At the HSE06 level, WOBr4 (I4, tetragonal) shows a calculated min. direct gap of 1.81 eV.

According to r2SCAN, RbClO4 (I4_1/amd, tetragonal) has a cell volume per atom of 16.3 Å3/atom. As measured, RbClO4 (Pnma) has a volume of 16.82 Å³/atom (diffraction).

At the r2SCAN+rVV10 level, InGaS2 (Pmn21) shows a static dielectric constant ε0 of 13.7.

According to r2SCAN+rVV10, AgPbCl3 (R3c, rhombohedral) has a min. optical phonon freq. (Γ point) of 38 cm⁻¹, a highest Γ-point phonon frequency including LO–TO splitting of 224 cm⁻¹ and a mean polar phonon frequency of 90 cm⁻¹.

According to r2SCAN+rVV10, LiAuO2 (C2/m, monoclinic) has a magnetization M of 0.00 μ_B/atom.

At the r2SCAN+rVV10 level, LaYO2I2 (P4mm) (temperature: 300) shows a κL along the highest-κ direction at 300 K (r2SCAN, BTE) of 6.26 W/m·K, a 300 K lattice thermal conductivity (LTC) in the lowest-κ direction from r2SCAN Boltzmann transport calculations of 0.58 W/m·K, a highest-to-lowest directional ratio of lattice thermal conductivity κl at 300 K obtained by solving the BTE with r2SCAN force constants of 10.86, an isotopically pure average lattice thermal conductivity at 300 K (r2SCAN, BTE) of 4.37 W/m·K, an average phonon linewidth-to-frequency ratio at 300 K from the Boltzmann transport equation with r2SCAN of 1.8 % and a κ-weighted median phonon MFP (r2SCAN, BTE, 300 K) of 14.2 nm.

According to HSE06, Ra2MgF6 (P-3m1, trigonal) has a calculated energy band gap of 8.97 eV.

According to r2SCAN, Pb3MgZnTe5 (R3m) has a magnetization M of 0.00 μ_B/atom.

According to r2SCAN, Y3Pd4 (R-3) has an E_f of -0.93 eV per atom. As measured, it has a formation enthalpy of -650 kJ/mol, or -0.962 eV per atom (give or take 0.038, by direct-synthesis calorimetry).

According to DD-r2SCANH with spin-orbit coupling, BeThB2O6 (Pca21) has a calculated energy band gap of 7.71 eV.

According to isotropic Eliashberg theory in PBEsol, PdAsS (Pmn2_1, orthorhombic) has a superconducting critical temperature Tc from the isotropic Eliashberg equations of 1.8 K.

According to HSE06+D3, In3AsSe2S (Amm2, orthorhombic) has a cell volume per atom of 28.0 Å3/atom.

According to Boltzmann equation in PET-OMAD (on a structure that the potential relaxed and DFT didn't), NbRuSb half-Heusler (temperature: 300) has a MLIP-BTE mean free path Λ50 at 50% thermal conductivity accumulation at 300 K of 54.6 nm.

At the HSE06 level, Rb2Ti2O5 (C2/m) shows a magnetization M of 0.00 μ_B/atom.

According to r2SCAN, AcBiF6 (Pm-3, cubic) has a cell volume per atom of 12.7 Å3/atom.

At the r2SCAN+rVV10 level, shandite-type Pd3Pb2Se2 shows a hyperbolic bandwidth of 0.00 eV, a chroma C* of 1, a CIE L* of 75, an a* (redness/greenness) of -1, a b* component in CIE L*a*b* color space of 0.00 and a minimum ħω_p over polarizations of 2.17 eV.

According to r2SCAN+D4, WS4 (C2, monoclinic) has a hole effective mass in the lightest direction of 1.13 mₑ, an effective hole mass mh* along the direction of largest mass of 15.36 mₑ, an energy separation between the highest and second-highest valence bands at the VBM k-point of 0.30 eV and an average in-plane me* of 0.30 mₑ.

At the r2SCAN level, Zr2Ti3Tc2Zn (P4/mmm, tetragonal) shows a magnetization M of 0.00 μ_B/atom.

According to r2SCAN, PbGeBrF3 (P3m1, trigonal) has a calculated min. direct gap of 3.38 eV.

At the r2SCANh level, InSnF3 (P4mm) shows a magnetization M of 0.00 μ_B/atom.

At the HSE06+D3 level, PbHgS2 (P3m1, trigonal) shows an E_f of -0.37 eV per atom.

According to r2SCAN, K7Se (P4/nmm, tetragonal) (spin polarization neglected) has an E_f of -0.43 eV per atom.

According to PBEsol, rock salt ThC has a cell volume per atom of 18.6 Å3/atom.

According to an independent-particle absorption spectrum (r2SCAN, shifted to HSE06's gap), Mg5BeP4 (P-3m1, trigonal) has an ion-clamped dielectric constant within the independent-particle approximation (IPA) of 8.27, a static birefringence Δn (IPA) of 0.054, an independent-particle refractive index in the long-wavelength limit of 2.88, a variation of the optical absorption onset with polarisation of 0.26 eV and a calculated energy of the absorption threshold above the fundamental gap of 1.11 eV.